Computed values

formula	space group	case	measured	theory	remark	result
zirconium cobalt silicide (ZrCoSi)	P21/m	(010) facet, 5.7 Å film	-	SG4	-	work function φ 4.12 eV
intermetallic MoIr5	Amm2	-	-	r2SCAN	-	cell volume per atom 14.4 Å3/atom
Co2Ni3Cu2	I4mm	neutral Ni-on-Cu antisite (next to 8 Cu and 4 Ni), 35-atom cell	-	r2SCAN	-	mean radial shift ⟨Δr⟩ of the defect's first neighbours (negative if inward) -0.013 Å; maximum host-atom displacement Δr_max 0.017 Å
nickel tungsten oxide (NiWO4)	P2/c	H_O center (next to 1 Ni and 2 W), 6.25% H	undoped NiWO4 (wolframite, P2/c): band gap = 2.97 eV	HSE06	not the ground state	calculated width of the largest electronic gap close to EF 2.592 eV; calculated E_LUMO − E_HOMO 0.627 eV; total spin magnetic moment of the cell 7 Bohr magnetons; maximum spin magnetic moment on a single atom 1.725 Bohr magnetons
AsHLi2Sr	Cmcm	-	-	vdW-DF-cx	-	directional harmonic mean hole mass ⟨1/mh*⟩⁻¹ 0.372 m_0
ZrTaC2	P3m1	neutral Zr vacancy (site 2 of 3), 36-atom cell, from the pure elements	-	r2SCAN+SOC	-	formation energy 7.53 eV
intermetallic HfLiAu3Hg	Cm	-	-	HISS	-	calculated band gap Eg 0.00 eV
hafnium vanadium oxide (HfVO4)	P2/c	(010) facet, 15.3 Å film	-	r2SCAN+D3(BJ)-ATM	-	CBM depth below vacuum 5.34 eV
GeMo4Si2V	I4/mcm	(101) facet, 10.8 Å film	-	HSEsol	doubtful: it includes the strain energy of another functional's geometry	γ_surf 2.58 J/m^2
UTi2O6	C2/m	(110) surface, 13.7 Å film	-	SevenNet-l3i5 (machine-learned potential)	-	γ_surf 0.69 J/m^2
intermetallic Ti3Ni2AgAl15	Cm	-	-	HSEsol	-	average DOS within approximately ±0.4 eV of the Fermi level 0.359 states/eV per atom; formation energy referenced to the R3m phases of TiNiAl5 and TiAgAl5 10.96 meV/atom
Pb4Se2SnTe3	C2/m	(010) facet, 8.9 Å film	-	PBEsol	-	γ_surf 0.32 J/m^2
intermetallic VFe2PdPt5	Fmm2	-	-	MACE-MPA-0 (machine-learned potential)	-	cell volume per atom 14.5 Å3/atom
W2SSeTe2	P3m1	-	-	r2SCAN+rVV10	-	lattice parameter a 3.386 Å; cell parameter along the c axis 13.57 Å
LaAu2ZnGa2	P-3m1	(10-10) surface, 11.4 Å film	-	BEEF-vdW	-	work function φ 4.53 eV
AlB6N7	C2	Si_B center (site 3 of 3), 1 in 24	-	r2SCAN+SOC	doubtful: it includes the strain energy of another functional's geometry	energy of substitution 4.00 eV
PbSSeSn	P2/m	neutral Se_Sn center (next to 4 S and 2 Se), 32-atom cell	-	r2SCAN	-	mean radial shift ⟨Δr⟩ of the defect's first neighbours (negative if inward) 0.132 Å; maximum host-atom displacement Δr_max 0.372 Å
intermetallic PtCu2	I41/amd	(001) facet, 16.7 Å film	-	HSE12s	-	calculated band gap Eg 0.00 eV
Mg6LaSc	P4/mmm	W substituting for Sc, 1 in 4	-	r2SCAN	-	average DOS within approximately ±0.4 eV of the Fermi level 0.572 states/eV per atom
magnesium cadmium zinc telluride (MgCdZn2Te4)	P3m1	-	-	PET-MAD-S 1.6 (machine-learned potential)	-	polycrystalline shear modulus in the Voigt-Reuss-Hill approximation 17.16 GPa; E_VRH 45.16 GPa; c11 64.88 GPa; c12 29.58 GPa; c13 24.83 GPa; c33 80.05 GPa
tantalum tungsten molybdenum carbide (TaWMo2C4)	P3m1	(11-20) facet, 5.8 Å film	-	r2SCAN+SOC	-	average DOS within approximately ±0.2 eV of the Fermi level 0.528 states/eV per atom
barium manganese iridium arsenide (BaMnIrAs2)	I-4m2	(100) facet, 5.9 Å film	-	PBEsol	not the ground state	average DOS within approximately ±0.2 eV of the Fermi level 0.495 states/eV per atom; near-EF spin polarization -28.48 %; maximum spin magnetic moment on a single atom 3.347 Bohr magnetons
indium gallium aluminum phosphide (InGaAlP3)	Cc	(010) facet, 11.9 Å film	-	HSE06	-	average nearest-neighbour interatomic distance 2.378 Å; vertical distance between the film's topmost and bottommost nuclei 10.30 Å; shortest nearest-neighbor distance 2.309 Å
cesium cadmium nickel fluoride (Cs4CdNi3F12)	R-3m	-	a = 6.21, c = 30 Å (diffraction)	r2SCAN	-	lattice parameter a 6.201 Å; cell parameter along the c axis 29.95 Å
Sb3AsS6	P21/m	sheet, 1 layer	-	r2SCAN+D3(BJ)	-	CBM depth below vacuum 4.45 eV
cerium rhodium germanide (CeRh2Ge2)	I4/mmm	-	-	LDA+SOC	doubtful	total magnetic moment per atom 0.05 μB/atom
Mn2AsSb	P-6m2	-	-	PBEsol+SOC	-	total magnetic moment per atom 1.65 μB/atom
intermetallic In5Sn6	C2/m	(100) facet, 9.1 Å film	-	HSE06	doubtful: it includes the strain energy of another functional's geometry	γ_surf 0.37 J/m^2
CdPb2SSe2	C2	-	-	r2SCAN	-	cell volume per atom 26.3 Å3/atom
strontium bismuth oxide (SrBiO3)	R-3	(11-20) facet, 9.1 Å film	-	HSE06	-	calculated band gap Eg 1.91 eV
LaAgCu	C2/m	(100) surface, 8.1 Å film	-	HSE06	doubtful: it includes the strain energy of another functional's geometry	γ_surf 1.11 J/m^2
YWC2	Pnma	(110) surface, 5.8 Å film	-	r2SCAN	-	γ_surf 2.38 J/m^2